DFT results

* ReSSe, sheet: r²SCAN average DOS within approximately ±0.2 eV of the Fermi level 0.550 states/eV per atom
* cristobalite-type BPO4 (I-4, no. 82): r²SCAN bulk modulus 64 GPa; vs measured: bulk modulus 56 GPa (powder, high-pressure X-ray diffraction)